Calculated properties

According to DFT (r2SCAN), Pb3Zn3Se4Te2 (P3m1) has a volume per atom of 32.3 Å³/atom.

At the DFT (PBEsol) level, GaAl3BP5 (R3m) (+0.5% biaxial strain in the (10-10) plane) shows a volume per atom of 18.8 Å³/atom.

According to DFT (PBEsol), ScSeTe (P-1) has a volume per atom of 25.3 Å³/atom.

According to EAM (force field), CoAu5 (P4/mmm) (+1.5% biaxial strain in the (001) plane) has a volume per atom of 16.0 Å³/atom.

According to DFT (r2SCAN), SrCaS2O8 (R-3) has a volume per atom of 12.9 Å³/atom.

According to DFT (r2SCAN), ScZrP2 (P4/mmm) has a volume per atom of 18.6 Å³/atom.

At the PET-OMat-S (machine-learned potential) level, Hf2CoMg (F-43m) shows a volume per atom of 18.0 Å³/atom.

According to PET-MAD-S 1.6 (machine-learned potential), Mn2FeCo (Amm2) (+0.5% biaxial strain in the (001) plane) has a volume per atom of 10.2 Å³/atom.

According to rSCAN, RhPtAl2 (Fm-3m) has a volume per atom of 13.8 Å³/atom.

At the DFT (PBEsol) level, CaInCl6 (Fm-3m) shows a volume per atom of 34.7 Å³/atom.

According to DFT (PBEsol), Mo2V2C3 (R3m) (at 8 GPa) has a volume per atom of 10.0 Å³/atom.

At the DFT (r2SCAN) level, Bi2InSe4Cl (C2/m) (remark: doubtful: it relaxed to a cell whose proportions differ from the given one's by over 8%) shows a volume per atom of 27.8 Å³/atom.

According to PET-OMat-S (machine-learned potential), TlSe-type indium(II) telluride (-1.6% biaxial strain in the (100) plane) has a volume per atom of 33.2 Å³/atom. When unstrained InTe (Fm-3m) is measured, the volume is 29.22 Å³/atom (diffraction).

At the vdW-DF-cx level, Sc2FeAl4Sn2 (I4/mmm) shows a volume per atom of 18.7 Å³/atom.

At the PET-MAD-S 1.6+D3(BJ) (machine-learned potential) level, Rn (Fm-3m) shows a volume per atom of 66.5 Å³/atom.

At the DFT (r2SCAN) level, B2Al4N5As (P3m1) shows a volume per atom of 10.8 Å³/atom.